First-principles data

[TASK] FeSbO4 in I41/a, at 6 GPa: net magnetic moment = 0.83 μB/atom
[HSE] Ba₂PbWO₆ in C2/m: calculated band gap = 2.98 eV
[RS-DDH] Ge2S3H2 in R-3, at 3 GPa: calculated band gap = 3.45 eV
[WC] MoNi9As2 in P4/mmm, +3.6% biaxial strain in the (110) plane: density of states within about 0.4 eV of the Fermi level = 1.063 states/eV per atom
[vdW-DF-C09] Sr₂PtAuAl₁₂ in I4/mmm: formation energy = -0.42 eV/atom
[r²SCAN] MoPd in R-3m: formation energy = 0.14 eV/atom
[LAK] K2NiF4-type Sr₂SnO₄ in I4/mmm, under 3 GPa pressure: calculated smallest direct gap = 4.283 eV; vs measured: Sr2SnO4 (Cmce) at ambient pressure: optical gap 4.6 eV (roughly, at an unstated temperature, by optical absorption)
[GGA-PBEsol] VIn₂AlO₆ in R3: net magnetic moment = 0.20 μB/atom